Computed values

[PET-OMat (a learned potential that was trained on PBE), at its own relaxed structure and not DFT's] witherite (BaCO3) (Pnma): ΔHf = -2.27 eV atom⁻¹ [experiment: formation enthalpy -1216.3 kJ/mol, or -2.5212 eV/atom (witherite, 298 K)]
[AM05] CsDyCdSe₃ (Cmcm, no. 63): ΔHf = -1.35 eV atom⁻¹
[HSE06] Tl₂Hg₃Se₄ (C2/c, no. 15): ΔHf = -0.35 eV atom⁻¹
[r2SCAN+rVV10, corrected for spin-orbit coupling] HgCdSBr (Cmmm, no. 65): ΔHf = -0.34 eV atom⁻¹
[LDA] BaTm₂ZnO₅ (Pnma, no. 62): ΔHf = -3.31 eV atom⁻¹
[optB88-vdW] zinc-blende cuprous fluoride: ΔHf = -0.93 eV atom⁻¹
[r²SCAN] GdIn₃ (Pm3̄m, no. 221): ΔHf = -0.52 eV atom⁻¹
[optB86b-vdW] Gd₅Si₃ (P6₃/mcm, no. 193): ΔHf = -0.69 eV atom⁻¹
[vdW-DF3-opt2] YbPO4 (I41/amd): ΔHf = -2.89 eV atom⁻¹ [experiment: formation enthalpy -1937 kJ/mol (powder, 298 K, oxide-melt drop solution calorimetry)]
[vdW-DF-cx] cubic rubidium tetrahydroborate (F4̄3m, no. 216): ΔHf = -0.39 eV atom⁻¹ [experiment: RbBH4 (Fm-3m): formation enthalpy -246 kJ/mol (298 K)]
[LDA] GdAg₂ (I4/mmm, no. 139): ΔHf = -0.30 eV atom⁻¹
[r2SCAN, corrected for spin-orbit coupling] OsSe2 (Pa-3): ΔHf = -0.26 eV atom⁻¹ [experiment: formation enthalpy -120.1 kJ/mol (cubic, 298 K)]
[r2SCAN, corrected for spin-orbit coupling] aluminium iodide (AlI₃) (P2₁/c, no. 14): ΔHf = -0.76 eV atom⁻¹ [experiment: formation enthalpy -0.8131 eV/atom (298 K)]
[optB88-vdW] GdPd (Cmcm): ΔHf = -0.93 eV atom⁻¹ [experiment: formation enthalpy -0.856 eV per atom (by direct synthesis calorimetry)]
[B3LYP] potassium magnesium carbonate (K₂Mg(CO₃)₂) (R3̄m, no. 166): ΔHf = -2.04 eV atom⁻¹
[vdW-DF2] HgSb₄S₈ (C2/c, no. 15): ΔHf = -0.26 eV atom⁻¹
[optB86b-vdW] Ti2GaN (P63/mmc): ΔHf = -1.33 eV atom⁻¹
[vdW-DF-cx] Ca2MgSi2O7 (P-421m): ΔHf = -3.07 eV atom⁻¹ [experiment: formation enthalpy -3865.6 kJ/mol (akermanite, 298 K, calorimetry)]
[r2SCAN, corrected for spin-orbit coupling] LaAu (Pnma, no. 62): ΔHf = -0.92 eV atom⁻¹
[r²SCAN] PbO (P4/nmm): ΔHf = -1.25 eV atom⁻¹ [experiment: formation enthalpy -218.99 kJ/mol (α, red, tetragonal, 298.15 K)]
[HSE06] zirconium triselenide (ZrSe₃) (P2₁/m, no. 11): ΔHf = -1.23 eV atom⁻¹
[r2SCAN+D4] tetragonal strontium dicarbide (I4/mmm, no. 139): ΔHf = -0.12 eV atom⁻¹ [experiment: formation enthalpy -84.5 kJ/mol (tetragonal, 298 K)]
[HSE06, corrected for spin-orbit coupling] zinc tungstate (ZnWO₄) (P2/c, no. 13): ΔHf = -1.95 eV atom⁻¹ [experiment: formation enthalpy -293 kcal/mol, or -2.12 eV/atom (298 K)]
[r2SCAN-L] tetragonal Na3PS4 (P-421c): ΔHf = -1.01 eV atom⁻¹